First-principles data

formula, experiment, method, result
ferrite (Fe), "C12 = 135 GPa (bcc), C44 = 116 GPa (α, 298 K), ordered moment = 2.2 μB (for Fe, polarized neutron diffraction)", r²SCAN, elastic constant C12 140.1 GPa; elastic constant C44 97.17 GPa; largest spin moment on one atom 2.777 μB
fcc Ni, "C12 = 152 GPa (single crystal, 298 K), C44 = 120.1 GPa (single crystal, 303 K, rectangular parallelepiped resonance), ordered moment = 0.6 μB (fcc, for Ni, 0 K, neutron diffraction), Poisson's ratio = 0.31 (293 K), longitudinal speed of sound = 5.81 km/s (298 K), transverse speed of sound = 2.96 km/s (polycrystal, 293 K)", GGA-PBEsol, elastic constant C12 183.0 GPa; elastic constant C44 152.7 GPa; largest spin moment on one atom 0.701 μB; Poisson's ratio (Hill average) 0.292; longitudinal speed of sound in a polycrystal 6.314 km/s; transverse speed of sound in a polycrystal 3.421 km/s